{"formula": "LaMgZnNbN4", "sg": "#144", "xc": "r²SCAN", "bulk modulus [GPa]": 91}
{"formula": "ScTiAu4(210) surface", "sg": "#123", "xc": "r²SCAN", "work function [eV]": 4.13}
{"formula": "Mg4VO5", "sg": "#166", "case": "temperature: 300", "xc": "Boltzmann equation in PET-OMat, on a structure that the potential relaxed and DFT didn't", "remark": "without scattering by spins", "mean lattice thermal conductivity at 300 K by the Boltzmann equation in a learned potential [W/(m K)]": 19.63, "mean lattice thermal conductivity with one isotope of each element at 300 K by the Boltzmann equation in a learned potential [W/(m K)]": 21.20}
{"formula": "AlRe3O12(11-20) surface", "sg": "#161", "xc": "r²SCAN", "ionization energy [eV]": 8.58}
{"formula": "Ti(TeO3)2", "sg": "#4", "xc": "r2SCAN+rVV10", "volume [Å³ per atom]": 13.9}
{"formula": "La4As2O4S5", "sg": "#1", "xc": "r2SCAN+rVV10", "formation energy [eV per atom]": -2.40}
{"formula": "Sc2CO", "sg": "R-3m", "xc": "r²SCAN", "volume [Å³ per atom]": 12.0}
{"formula": "Cu2V2O7", "sg": "#14", "experiment": "Cu2V2O7 (Fdd2): volume = 12.71 Å³/atom (diffraction)", "xc": "r2SCAN+U", "volume [Å³ per atom]": 12.2}
{"formula": "LaCdPO", "sg": "#129", "case": "temperature: 300", "xc": "r²SCAN", "lattice thermal conductivity in its best direction at 300 K by the Boltzmann equation in r2SCAN [W/(m K)]": 7.51, "mean lattice thermal conductivity with one isotope of each element at 300 K by the Boltzmann equation in r2SCAN [W/(m K)]": 6.04, "share of the heat-carrying phonons' scattering that is by four-phonon collisions at 300 K by the Boltzmann equation in r2SCAN [%]": 10.0, "free path beyond which half of the heat is carried at 300 K by the Boltzmann equation in r2SCAN [nm]": 24.5, "lattice thermal conductivity along a at 300 K by the Boltzmann equation in r2SCAN [W/(m K)]": 7.51, "lattice thermal conductivity along b at 300 K by the Boltzmann equation in r2SCAN [W/(m K)]": 7.51}
{"formula": "CaW4C4", "sg": "I4/m", "case": "spin-orbit: if heavy", "xc": "the Boltzmann equation for a metal (on r2SCAN's electron-phonon coupling, with PBEsol's spin-orbit correction)", "phonon-limited resistivity at 300 K in r2SCAN, with any correction for spin-orbit coupling [μΩ cm]": 148.67, "phonon-limited resistivity at 300 K along the best direction in r2SCAN, with any correction for spin-orbit coupling [μΩ cm]": 117.64, "ratio of the highest to the lowest resistivity by direction in r2SCAN, with any correction for spin-orbit coupling": 1.46, "mean free path of electrons at 300 K in r2SCAN, with any correction for spin-orbit coupling [nm]": 1.4, "Drude lifetime of the electrons at 300 K in r2SCAN, with any correction for spin-orbit coupling [fs]": 3.3, "resistivity at 300 K of a square wire 8 nm wide in r2SCAN, with any correction for spin-orbit coupling [μΩ cm]": 128.8}
{"formula": "Cs2LiBiO3", "sg": "#198", "xc": "HSE", "theoretical least direct gap [eV]": 4.22, "theoretical band gap with spin-orbit coupling [eV]": 4.11, "density [g/cm³]": 4.91, "energy above competing phases [meV/atom]": 27}
{"formula": "LiCa7Lu2BiS4F16", "sg": "I4mm", "xc": "HSE06 with spin-orbit coupling", "band gap with spin-orbit coupling in HSE06 [eV]": 0.26, "spin splitting at the valence edge in HSE06 [meV]": 0.000, "linear coefficient of the valence edge's spin splitting in HSE06 [eV Å]": 0.00, "share of Rashba's pattern in the valence edge's spins in HSE06 [%]": 0.00, "spin splitting at the conduction edge in HSE06 [meV]": 242, "linear coefficient of the conduction edge's spin splitting in HSE06 [eV Å]": 4.38}
{"formula": "Nb3VNi2", "sg": "#42", "xc": "r²SCAN", "largest atomic moment [μB]": 1.23, "magnetisation [T]": 0.12, "size of the spin polarisation at Fermi level [%]": 3, "lead of parallel spins over the best other order [meV per magnetic atom]": 13}
{"formula": "InGaS2(101) surface", "sg": "#62", "xc": "r2SCAN+rVV10", "ionization energy [eV]": 5.85}
{"formula": "Ca6CuSn2N(210) surface", "sg": "#225", "xc": "r²SCAN", "surface energy [J/m²]": 0.69}
{"formula": "CaSn4Te5", "sg": "Imm2", "case": "temperature: 600, bands: hse06, carriers: holes, doping: 19", "xc": "strained cells' stresses (r2SCAN+rVV10)", "longitudinal modulus, as AMSET was given it [GPa]": 75}
{"formula": "RbTaTeO6", "sg": "#74", "xc": "r²SCAN", "density [g/cm³]": 6.00, "energy above competing phases [meV/atom]": -87, "cohesive energy [eV/atom]": 5.25}
{"formula": "Mn3GeO8", "sg": "Cmmm", "xc": "HSE", "volume [Å³ per atom]": 9.2}
{"formula": "TaV3O10", "sg": "P4/n", "case": "(101) surface", "xc": "r2SCAN+rVV10", "surface energy [J/m²]": 0.76}
{"formula": "CuCdPt2O6", "sg": "Cmmm", "xc": "r2SCAN+U", "formation energy [eV per atom]": -0.93}
{"formula": "Al2CS", "sg": "#164", "xc": "HSE", "theoretical band gap [eV]": 3.46}
{"formula": "GaZr6N4", "sg": "#63", "xc": "r²SCAN", "volume [Å³ per atom]": 14.3}
{"formula": "In4GaPb5", "sg": "#123", "xc": "GGA-PBEsol", "shear modulus [GPa]": 8, "Young's modulus [GPa]": 22}
{"formula": "Li3TlF6", "sg": "#33", "case": "gap: G0W0", "xc": "G0W0@r2SCAN", "theoretical least direct gap by G0W0, before the exciton [eV]": 7.10}
{"formula": "orthorhombic BeSiN2(110) surface", "xc": "r2SCAN+rVV10", "surface energy [J/m²]": 2.69}
{"formula": "Lu3Mg3Pt4Bi5", "sg": "#119", "xc": "r²SCAN", "formation energy [eV per atom]": -0.80}
{"formula": "CaNb2O4(010) surface", "sg": "#57", "xc": "r²SCAN", "ionization energy [eV]": 2.25}
{"formula": "Sr5CaAs4", "sg": "Fdd2", "xc": "r2SCAN+rVV10", "formation energy [eV per atom]": -1.34}
{"formula": "Au2SbAsTe2(010) surface", "sg": "#1", "xc": "r2SCAN+rVV10", "surface energy [J/m²]": 0.28}
{"formula": "In2Sn(10-12) surface", "sg": "#164", "xc": "r2SCAN+rVV10", "work function [eV]": 4.18}
{"formula": "ScZr5Be2B10", "sg": "#12", "xc": "r²SCAN", "density [g/cm³]": 5.41, "energy above competing phases [meV/atom]": 23, "cohesive energy [eV/atom]": 6.56, "states at Fermi level [per eV per atom]": 0.22}
{"formula": "Y2ScH3O3", "sg": "#44", "xc": "an optimally tuned hybrid (PBE-based, with a spin-orbit correction)", "theoretical excess of the least direct gap over the band gap, by the optimally tuned hybrid [eV]": 0.18}